DFT (PBEsol) predicts that GaAl7 in Cmmm (-3% uniaxial strain along [010]) has a calculated band gap of 0.00 eV.

r2SCAN meta-GGA predicts that trigonal potassium silver chromium oxide (K<sub>3</sub>AgCr<sub>2</sub>O<sub>8</sub>) in P-3m1 (in the K<sub>3</sub>NaCr<sub>2</sub>O<sub>8</sub> lattice) has a calculated band gap of 2.40 eV.

optB88-vdW predicts that Ba2SiN2Cl2 in C2/m (at 2 GPa) has a calculated band gap of 2.68 eV.

DFT (PBE) gives GaAlAs2 in P3m1 (-1.5% biaxial strain in the (0001) plane) a calculated band gap of 0.95 eV.

PW91 predicts that trigonal indium gallium scandium nitride (InGa<sub>2</sub>ScN<sub>4</sub>) in P3m1 has a calculated band gap of 1.18 eV.

DFT (PBEsol) gives monoclinic scandium orthoaluminate (ScAlO<sub>3</sub>) in Cm (uniaxial [001] strain of -3.6%) a calculated band gap of 4.02 eV.

GW (G0W0 from PBEsol) predicts that monoclinic indium yttrium aluminum nitride (In<sub>2</sub>YAlN<sub>4</sub>) in Pm has a calculated band gap of 1.49 eV.

WC predicts that tetragonal In<sub>3</sub>PSb<sub>2</sub> in I-4m2 (biaxially strained by +1.5% in the (001) plane) has a calculated band gap of 0.00 eV.

r2SCAN meta-GGA predicts that rhombohedral GaBAsSb in R3m (at 1 gigapascals) has a calculated band gap of 0.00 eV.

MS2 predicts that monoclinic GeSiO<sub>4</sub> in C2 has a calculated band gap of 4.75 eV.

revPBE predicts that monoclinic indium gallium aluminum antimonide (In<sub>2</sub>Ga<sub>3</sub>AlSb<sub>6</sub>) in Cm has a calculated band gap of 0.00 eV.

TPSS predicts that rhombohedral WMo intermetallic in R-3m (at 6 gigapascals) has a calculated band gap of 0.00 eV.

r2SCAN+rVV10 gives monoclinic Ge<sub>3</sub>C in C2/m (biaxially strained by +2% in the (010) plane) a calculated band gap of 0.00 eV.

HSE06@PBE gives chalcopyrite magnesium silicon nitride (ε = +1% along [001], all other strain components zero) a calculated band gap of 4.76 eV. When unstrained MgSiN2 (wurtzite-type superstructure, orthorhombic, Pna21) is measured, the band gap is 5.6 eV (powder, X-ray absorption and emission spectroscopy).

r2SCAN meta-GGA gives monoclinic Cd<sub>4</sub>S<sub>3</sub>Se in C2/m (biaxially strained by -1.5% in the (001) plane) a calculated band gap of 0.24 eV.

HSE06@PBE predicts that rhombohedral Cd<sub>3</sub>BeS<sub>3</sub>Se in R3m has a calculated band gap of 2.41 eV.